diboron trioxide (space group R-3c), under biaxial strain of +3% in the (0001) plane, other dimensions fixed; PBE0@PBE; theoretical band gap: 7.04 eV [experimental value: unstrained B2O3 (phase not stated): band gap 9.0 eV]
Na2 O6 Si2 Zn1 (space group Fdd2), +2.25% axial strain in the [010] direction; PET-OMat-S+D3(BJ) (machine-learned potential); energy relative to the unstrained cell: 1.453 meV/atom; uniaxial stress, positive in tension: 1.607 GPa
Na4Cd2CS2 (space group P4/mmm); PET-MAD-S 1.6 (machine-learned potential); formation energy: -0.18 eV per atom
CO2 (space group P6222); PET-MAD-S 1.6+D3(BJ) (machine-learned potential); volume: 8.0 Å³ per atom [experimental value: CO2 (Pa-3): volume 14.82 Å³/atom (150 K, diffraction)]
tantalum(IV) selenide (space group C2/m); DFT (r2SCAN) (remark: doubtful: it includes the strain energy of another functional's geometry); formation energy: -0.90 eV per atom
zinc germanium dinitride (space group P-6m2); PBE+D3(BJ); formation energy: 0.69 eV per atom
PtGe (space group F-43m), on the lattice of SnGe; PET-MAD-S 1.6 (machine-learned potential); bulk modulus: 21 GPa
Rh2 Ti1 W1 (space group P4/mmm); DFT (PBEsol); density of states within about 0.2 eV of the Fermi level: 0.874 states/eV per atom; mean Fermi velocity: 3.916 10⁵ m/s
Mg1 Pb1 Se2 (space group R3m); MACE-MPA-0 (machine-learned potential); lowest optical phonon at the zone centre (negative if imaginary): 25.88 cm⁻¹
C3 Hf4 N1 (space group R-3m); LDA+SOC; density of states within about 0.2 eV of the Fermi level: 0.154 states/eV per atom
Al2CS (space group R3m), +0.5% uniaxial strain along [1-100]; DFT (PBEsol); energy relative to the unstrained cell: 0.225 meV/atom; uniaxial stress, positive in tension: 0.946 GPa
Ge3 Ni2 Pt2 Si1 (space group Pm), +3.6% axial strain in the [010] direction; DFT (PBEsol); volume: 14.8 Å³ per atom